DFT results

| crystal | space group | case | theory | remark | result | lab value |
|---|---|---|---|---|---|---|
| BaIn | Pm-3m | - | PBE | - | density of states within about 0.2 eV of the Fermi energy 0.832 states/eV per atom; average electron speed at the Fermi level 4.992 10⁵ m/s | - |
| Hg2P3Cl | C2/c | +1.6% uniaxial strain along [100] | PET-OMAD-S (machine-learned potential) | - | energy difference ΔE with respect to the unstrained lattice 0.767 meV atom⁻¹; uniaxial normal stress (compression negative) 0.722 GPa | - |
| Ca3CTe | No. 221 | - | LDA | - | lowest zone-center optical phonon frequency (negative if imaginary) 86.79 cm⁻¹ | - |
| InGa5P3As3 | Pm | +1% uniaxial strain along [001] | PBEsol | - | cell parameter a 5.579 angstrom; lattice parameter b 3.963 angstrom; lattice parameter c 12.08 angstrom; crystal density 4.856 g cm⁻³; mean nearest-neighbour distance 2.402 angstrom; smallest first-neighbour distance of gallium 2.359 angstrom | - |
| antifluorite dimagnesium plumbide | - | - | r2SCAN | - | m.p. 884.1 K | melting point 823 K (by thermal analysis) |
| B1 cerium monosulfide | - | - | PBEsol | - | volume 21.9 A^3/atom | volume 24.11 Å³/atom (diffraction) |
| Ru8GeSi7 | No. 146 | - | MACE-MPA-0 (machine-learned potential) | without LO-TO splitting | highest phonon wavenumber at q = 0 (without LO–TO splitting) 428 cm⁻¹ | - |
| Nb2LaLiO7 | No. 119 | - | r2SCAN | - | heat of formation -3.07 eV per atom | - |
| Hf2Se3S | - | 2D sheet, uniaxial strain of +1.6% parallel to the shortest primitive vector, no Poisson relaxation | revTPSS | - | ionization potential (IP) 5.71 eV | - |
| Ti2Zr3N5 | No. 12 | -3% biaxial strain parallel to (100) | rev-vdW-DF2 | - | density of states within about 0.2 eV of the Fermi energy 0.378 states/eV per atom | - |
| HfSiO4 | P2 | - | PBEsol | - | average distance from the Hf site to its 4 nearest neighbors 1.962 angstrom | - |
| Nb5TiCN5 | No. 156 | at 8 GPa | TPSS | - | computed E_gap 0.00 eV | - |